Computed values

When B1 yttrium monoantimonide is calculated with MACE-MPA-0 (machine-learned potential), the volume is 30.1 Å3/atom. Experiment gives it a volume of 29.28 Å³/atom (diffraction).
When Ti3W2Al11 (P4mm) is calculated with EAM (force field), the volume is 16.9 Å3/atom.
We ran GGA-PBEsol on Ga6NbTa (P4/mmm, #123) (+3% biaxial strain parallel to (001)) and found that its volume is 16.2 Å3/atom.
We ran GGA-PBEsol on Na3AgH4O4 (Cm) and found that its volume is 10.4 Å3/atom.